SnH5C2PO3 (Cc): calculated and measured properties

Volume
- calculated, r2SCAN+rVV10: 11.06 Å³/atom
- measured: 11.57 Å³/atom (293 K, diffraction)